First-principles data

Formula	Symmetry	System	Method	Volume [Å^3/atom]	observed
Zr2TaAu	P4/mmm, #123	-	rev-vdW-DF2	20	-
NaCaSb	F-43m, #216	-	PET-MAD-S 1.6 (machine-learned potential)	33	-
HfNi2Si2	I4/mmm, #139	-	optPBE-vdW	14	-
Cu3Sn	P6_3/mmc, #194	-	GGA-PBEsol	14	Cu3Sn (Cmcm): volume = 14.28 Å³/atom (293 K, diffraction)
TiNbIr2SiGe	P3m1	1 + 1 superlattice	PET-OMat-S (machine-learned potential)	15	-
ZrNbVMn	Pmma, #51	2/2 SL	r²SCAN	16	-
MgNbFeCo	P4/mmm, #123	2/2 SL	MACE-MPA-0 (machine-learned potential)	14	-
SnGeS4	I-4, #82	1/1 SL	HSE	27	-
Sr4CdInSi2	Pmm2	1 + 1 superlattice	PET-OMAD-S (machine-learned potential)	31	-
TaAs2	C2/m	-	MACE-MPA-0 (machine-learned potential)	18	-
TiCrMn	I4mm, #107	-	SCAN	12	-
Mn2FeIr2CoAlGa	Pmm2, #25	1/1 SL	GGA-PBEsol	12	-
Mo2CoPt	I4/mmm, #139	-	PET-OMat-S (machine-learned potential)	14	-
Pt3PdCoNiSi3Ge3	P1, #1	2/2 SL	MACE-MPA-0 (machine-learned potential)	14	-
orthorhombic RuB2	-	-	rVV10	9	volume = 8.97 Å³/atom (diffraction)
cubic TiS2	Fd-3m	-	PET-OMat-S (machine-learned potential)	20	TiS2 (C2/m): volume = 39.12 Å³/atom (diffraction)
Ag2AlGaS4	P222_1, #17	2/2 SL	HSE	22	-
TiGe	Pnma	-	GGA-PBEsol	16	-
cubic inverse perovskite Ca3GeO	-	-	r²SCAN	21	volume = 21.14 Å³/atom (diffraction)
YCu3AsP	P3m1, #156	1/1 SL	LDA	15	-
LiMgIr4Sn4	Pmm2, #25	1/1 SL	r²SCAN	18	-
NbMo2Al	P4/mmm, #123	-	r2SCAN+SOC	16	-
Cr2TiTe2Se2	P21/m	2 + 2 superlattice	PET-OMat-S (machine-learned potential)	22	-
Sr2In2Sn3	C2/m, #12	-	SevenNet-l3i5 (machine-learned potential)	31	-
BeCu2SiS4	Amm2, #38	-	r²SCAN	17	-
Sc2SeSF2	P4mm, #99	1/1 SL	PET-MAD-S 1.6 (machine-learned potential)	15	-
W6SnPb	Pm-3, #200	1/1 SL	optPBE-vdW	17	-
NbNiPt	Pmmn, #59	2/2 SL	r²SCAN	14	-
LiYbAg2SbP	P3m1	1 + 1 superlattice	GGA-PBEsol	19	-
Nb2Ta2AlGa	P-6m2, #187	1/1 SL	r²SCAN	17	-
BSiGeAs	I2_12_12_1, #24	1/1 SL	r²SCAN	17	-
Pb3SeSI2	Cm	1 + 1 superlattice	r²SCAN	37	-